Computed values

At the PET-OMat-S (machine-learned potential) level, HfSi₂Ta [Pmmm, orthorhombic] shows a B0 of 150 GPa.

At the LDA level, ordered H₂Mg₀.₅Cd₀.₅O₂ [C2/m, monoclinic] shows a theoretical smallest valence-to-conduction band gap at the same k-point of 2.741 eV.

According to PET-OMat-S (machine-learned potential), hexagonal Na₃P [P6₃/mmc, hexagonal] has a lowest ω_opt(Γ) (< 0 if imaginary) of 84.09 cm-1.

According to PBEsol, FeO₆Sr₂V [P4/mmm, tetragonal] has an electronic density of states near the Fermi level (within about 0.2 eV) of 0.266 states/eV per atom, a spin polarisation of the electronic states near the Fermi level of -32.80 % and a largest local spin magnetic moment μ_spin of 2.642 Bohr magnetons.

According to rev-vdW-DF2, WC-type NNb has a volume per atom of 11.0 Å^3/atom. Experiment gives it a volume of 10.44 Å³/atom (diffraction).

According to PBE+U, SrCuMnF6 [P-31c] has a volume per atom of 15.2 Å^3/atom.

At the PBEsol level, C₅P₃Rb [Amm2, orthorhombic] (same cell size and shape as RbB₃C₅) shows an electronic density of states near the Fermi level (within about 0.2 eV) of 0.287 states/eV per atom.

At the PBE+D3(BJ) level, ordered W₀.₅Mo₀.₅O₂ [P6̄m2, hexagonal] shows a hole effective mass (harmonic mean over directions) of 0.494 mₑ.